First-principles data

We ran vdW-DF3-opt1 on CaCuPtSi2 (space group I-4m2, tetragonal) (-1.2% equibiaxial strain in (001)) and found that its theoretical E_g is 0.00 eV. When CuAl3N2S2 (space group P-4m2) is calculated with DFT-LDA, the theoretical E_g is 0.77 eV. We ran HSE06 hybrid DFT on hcp Sc (space group P63/mmc) and found that its theoretical E_g is 0.00 eV. When it is measured, the band gap is 0 eV (a metal, no gap). When Cu2ZnSnSe2S2 (space group Fmm2, orthorhombic) (SL with (m, n) = (1, 1)) is calculated with HISS, the theoretical E_g is 1.26 eV. We ran DFT (PBEsol) on AgSc2AsSe2 (space group I-4m2, tetragonal) (uniaxial [100] strain of +3%) and found that its theoretical E_g is 0.93 eV. When In5N2PSb2 (space group Cm) is calculated with HSE06 hybrid DFT, the theoretical E_g is 0.00 eV. We ran HSE12s on TaPO5 (space group P4/nmm) (at 10 GPa) and found that its theoretical E_g is 5.60 eV. When Zr2InAl (space group P4/mmm) (+1% biaxial strain in the (100) plane) is calculated with DFT-LDA, the theoretical E_g is 0.00 eV. We ran r2SCAN meta-GGA on AcZn2PN4 (space group I-42m, tetragonal) and found that its theoretical E_g is 1.84 eV. We ran DD-RSH-CAM on solid hydrogen peroxide (HO) (space group P41212) (at 2 GPa) and found that its theoretical E_g is 11.07 eV. When Sr2GeSiN4 (space group I-4, tetragonal) (lattice parameters set to Ca2GeSiN4 values) is calculated with HSE06 hybrid DFT, the theoretical E_g is 5.06 eV. We ran HISS on CoMn8 (space group I4/mmm, tetragonal) (remark: not the ground state; doubtful) and found that its theoretical E_g is 0.00 eV. We ran DD-RSH-CAM on BaInSnH (space group P3m1) and found that its theoretical E_g is 0.64 eV. When ScSeCl (space group P63mc, hexagonal) is calculated with DD-r²SCANH+SOC, the theoretical E_g is 3.49 eV. We ran DFT-LDA on B6N2P2SbAs (space group P1, triclinic) and found that its theoretical E_g is 0.74 eV. We ran evGW0@r²SCAN on fluorite-type SrCl2 (-1.2% equibiaxial strain in (111)) and found that its theoretical E_g is 8.04 eV. Experimentally, unstrained SrCl2 (Fm-3m) has a band gap of 7.5 eV. We ran optB88-vdW on In2GaAlP3Sb (space group Cm, monoclinic) (+2% equibiaxial strain in (001)) (remark: doubtful: the gap is so narrow that the bands may be crossed or inverted) and found that its theoretical E_g is 0.14 eV. We ran DFT (PBEsol) on ZnSn (space group Pm-3m) and found that its theoretical E_g is 0.00 eV. We ran r²SCAN+D3(BJ)-ATM on CdInAlSe3Te (space group P1, triclinic) and found that its theoretical E_g is 1.75 eV. We ran HISS on Ca3Cd2Cu2As4 (space group P-3m1, trigonal) (-0.75% equibiaxial strain in (11-20)) and found that its theoretical E_g is 1.21 eV. We ran vdW-DF-cx on CdInGa4 (space group I-4m2, tetragonal) and found that its theoretical E_g is 0.00 eV. We ran LDA+U on GeTiO4 (space group Cmmm, orthorhombic) and found that its theoretical E_g is 1.47 eV. When NiAs-type MgSe (space group P63/mmc) (+3% biaxial strain in the (0001) plane) is calculated with HSE12, the theoretical E_g is 3.14 eV. Experimentally, unstrained MgSe (zinc blende, F-43m) has a band gap of 4.05 eV (300 K). We ran DFT (PBEsol) on Hf4InB2P (space group P-6m2, hexagonal) (lattice parameters set to Nb4InB2P values) and found that its theoretical E_g is 0.00 eV. We ran r²SCAN+rVV10 on Ge6SiC (space group R3m, rhombohedral) (uniaxial [0001] strain of -0.5%) and found that its theoretical E_g is 0.00 eV. We ran DFT (PBEsol) on YCu4Ag (space group F-43m, cubic) (lattice parameters set to YPd4Ag values) and found that its theoretical E_g is 0.00 eV. We ran r²SCAN+rVV10 on Pd3FeAg2 (space group P4/mmm, tetragonal) and found that its theoretical E_g is 0.00 eV. We ran HISS on GaBNSb (space group P3m1, trigonal) and found that its theoretical E_g is 0.00 eV. When PbSn3Te4 (space group Cmmm, orthorhombic) is calculated with revTPSS, the theoretical E_g is 0.00 eV. We ran HSE06 hybrid DFT on t-ZrO2 (sheared by +3% between the [100] and [001] axes) and found that its theoretical E_g is 5.72 eV. In the lab, unstrained ZrO2 (tetragonal, P42/nmc) shows a band gap of 5.8 eV. We ran r²SCAN-L on BaPtO3 (space group C2/m, monoclinic) and found that its theoretical E_g is 1.87 eV. We ran LDA (VWN)+SOC on sudovikovite (PtSe2) and found that its theoretical E_g is 0.00 eV. Experiment gives PtSe2 (1T, P-3m1) a band gap of 0.62 eV (film, bilayer, scanning tunneling spectroscopy).